First-principles data

Task: estimate the PBEsol result for AuScO2 (space group P63/mmc) (+3% biaxial strain in the (0001) plane, other dimensions held).
Answer: hole mass (harmonic mean over directions) 0.735 m_e, energy relative to the unstrained cell 19.71 meV/atom and mean in-plane stress, positive in tension 7.495 GPa

Task: estimate the PBE+D3(BJ) result for Al2NP (space group P-6m2).
Answer: hole mass (harmonic mean over directions) 1.197 m_e

Task: estimate the PBE result for Zn3SO2 (space group Cmc21) (+0.5% biaxial strain in the (001) plane).
Answer: hole mass (harmonic mean over directions) 0.471 m_e, energy relative to the unstrained cell 0.369 meV/atom and mean in-plane stress, positive in tension 0.893 GPa

Measurements on CuAlO2 (delafossite 3R, R-3m) find a hole mass of 0.9 m_e (single crystal, in the basal plane, 300 K, ARPES).
Q: What does PBE give for 2H-CuAlO2 (space group P63/mmc) (remark: doubtful)?
A: The hole mass (harmonic mean over directions) is 4.934 m_e.

Q: What does LDA give for Ga2TeSe (space group P3m1) (remark: doubtful: the gap is so narrow that the bands may be inverted)?
A: The hole mass (harmonic mean over directions) is 0.090 m_e.

Q: What does LDA give for IrHf2NbO8 (space group Cmm2) (-2.4% axial strain in the [100] direction)?
A: The hole mass (harmonic mean over directions) is 1.339 m_e, the energy relative to the unstrained cell is 9.973 meV/atom and the uniaxial stress, positive in tension is -11.27 GPa.

Task: estimate the r2SCAN result for YAl3O6 (space group C2/m) (-3.6% biaxial strain parallel to (001), zero out-of-plane strain) (remark: doubtful).
Answer: hole mass (harmonic mean over directions) 1.443 m_e and energy relative to the unstrained cell 43.98 meV/atom

Q: What does PBEsol give for Cu2InGaO4 (space group C2/m) (remark: doubtful)?
A: The hole mass (harmonic mean over directions) is 2.827 m_e.